DFT results

Mg5FeY3 [P-62m] | SOGGA (remark: not the ground state) | DOS near E_F (about ±0.2 eV) 1.211 states/eV per atom | spin polarisation in the vicinity of the Fermi level -20.53 % | highest spin magnetic moment among all atomic sites 2.272 μ_B
Cu2BeGeS4 [I-4] | rev-vdW-DF2 | cell volume per atom 17.3 Å3/atom
P [R-3m], +2.4% strain applied along the [0001] axis | HSE06+D3 | cell volume per atom 29.1 Å3/atom; vs experiment: unstrained P (Cmce): volume = 19.03 Å³/atom (293 K, diffraction)
ScHfTaO6 [P-31c] | r2SCAN | C13 115.0 GPa | C33 207.5 GPa | C44 96.44 GPa | Poisson's ratio (Hill) 0.281 | polycrystalline longitudinal elastic wave velocity v_l 6.352 km/s | polycrystalline transverse sound velocity 3.508 km/s
CdPdLa2Sb2O2 [P-4m2], in the La2PdZnSb2O2 lattice | r2SCAN | DOS near E_F (about ±0.2 eV) 0.287 states/eV per atom
Al5P2As2Sb [C2] | r2SCAN+D3(BJ) (remark: doubtful: it includes the strain energy of another functional's geometry) | ΔE_f -0.56 eV atom⁻¹
Ru5Ni2Si2Ge2 [P3m1], on the lattice of Co5Ni2Si2Ge2 | r2SCAN | average nearest-neighbor distance ⟨d_NN⟩ 2.345 Å | mean first-shell distance at the Ru site 2.522 Å
Ti5C4 [I4/m] | PBEsol | mass per unit volume 4.790 g/cc | average nearest-neighbor distance ⟨d_NN⟩ 2.062 Å | lattice constant a 6.823 Å | c 4.280 Å | average nearest-neighbor distance at the 6-coordinate C site 2.136 Å